DFT results

Crystal, Symmetry, Case, Theory, Remark, Result, observed
Fe₃Ge, Pm-3n, -, DFT (PBEsol), -, density 8.534 g/cm³; mean NN distance 2.336 angstrom; a-axis length 4.538 angstrom; mean Ge–neighbor distance (12 nearest neighbors) 2.537 angstrom, -
SrCaAu₂Bi₂, P3m1, superlattice with 2/2 periodicity, SevenNet-0 (machine-learned potential), -, mean atomic volume 29.1 Å^3/atom, -
BaAgSb, P6₃/mmc, -, DFT (r2SCAN), -, calculated energy band gap 0.29 eV, -
Ta₃Nb₃Zn₂, R32, superlattice with 1/1 periodicity, DFT (PBEsol), -, mean atomic volume 16.7 Å^3/atom, -
Zr₃Ru₂Ir, P4/mmm, -, r²SCAN+rVV10, -, N(E) within ~0.4 eV of E_F 0.587 states/eV per atom, -
SrCdSb₂, P4/nmm, -, PET-OMAD-S (machine-learned potential), -, ΔH_f -0.59 eV atom⁻¹, -
TaMnFe, Imma, -, DFT (PBEsol), -, ΔH_f -0.26 eV atom⁻¹, -
WFe₃, Cmcm, -, DFT (r2SCAN), -, N(E) within ~0.4 eV of E_F 0.631 states/eV per atom; spin polarization near the Fermi level 27.87 %; highest spin moment of any atom 2.764 μ_B, -
LaAg₂AlPb, I4mm, superlattice with 1/1 periodicity, PET-OMat-S (machine-learned potential), -, bulk modulus B 63 GPa, -
Co₈FeAg, P2/c, superlattice with 2/2 periodicity, hybrid DFT (HSE06), -, calculated energy band gap 0.00 eV, -
ZrSe, Cmcm, -, DFT (r2SCAN), -, calculated energy band gap 0.00 eV, -
Pd₂Te, P6₃/mmc, -, PET-MAD-S 1.6 (machine-learned potential), -, ΔH_f -0.23 eV atom⁻¹, -
Cd₄S₂SeTe, I-4, -, revTPSS, doubtful: it includes the strain energy of another functional's geometry, ΔH_f -0.50 eV atom⁻¹, -
La₂VWN₄, P4/mmm, superlattice with 1/1 periodicity, DFT (r2SCAN), -, ΔH_f -1.27 eV atom⁻¹, -
β-CuCNS, R3m, -, DFT (LDA), doubtful: it includes the strain energy of another functional's geometry, ΔH_f 0.14 eV atom⁻¹, -
Ni₄SnBiSb₂, Pmm2, superlattice with 1/1 periodicity, PBEsol+DMFT, -, largest lasting magnetic moment of any d shell in the paramagnetic regime 0.058 μ_B; largest unscreened (instantaneous) d-shell local moment 0.969 μ_B; quasiparticle mass enhancement factor m*/m_b 1.242, -
yttrium orthotantalate (YTaO₄), Cmc2₁, -, DFT (r2SCAN), -, mean atomic volume 13.2 Å^3/atom, YTaO4 (P2/c): volume 12.21 Å³/atom (diffraction)
MoNi₃Cu₂Pd₂, Pm, superlattice with 2/2 periodicity, hybrid DFT (HSE06), -, N(E) within ~0.4 eV of E_F 0.541 states/eV per atom, -
LaYIr₂As₂, Imm2, superlattice with 1/1 periodicity, SCAN, -, N(E) within ~0.4 eV of E_F 0.546 states/eV per atom, -
Al₂SeS, Cmmm, superlattice with 1/1 periodicity, hybrid DFT (HSE06), -, mean atomic volume 18.6 Å^3/atom, -
A15 Nb₃Te, -, -, N12, -, N(E) within ~0.4 eV of E_F 0.515 states/eV per atom, -
Y2ScGaC, P4/mmm, -, hybrid DFT (HSE06), doubtful: it includes the strain energy of another functional's geometry, ΔH_f -0.68 eV atom⁻¹, -
Hf₂Zr₂MnFe₃, P4mm, superlattice with 2/2 periodicity, BLYP, "doubtful: the average over energy may be far from the value at the Fermi level itself, and can even change the other way", N(E) within ~0.4 eV of E_F 0.668 states/eV per atom, -
Y6AsPTe4, P2/m, 1 + 1 superlattice, DFT (LDA), -, N(E) within ~0.4 eV of E_F 0.498 states/eV per atom, -